Simulation summary

| compound | space group | theory | volume [Å³ per atom] | experiment |
|---|---|---|---|---|
| iron disilicide (FeSi₂) | Cmce, #64 | r2SCAN+rVV10 | 12 | volume 12.54 Å³/atom (diffraction) |
| NiPdSi | P4/nmm, #129 | SevenNet-0 (machine-learned potential) | 13 | - |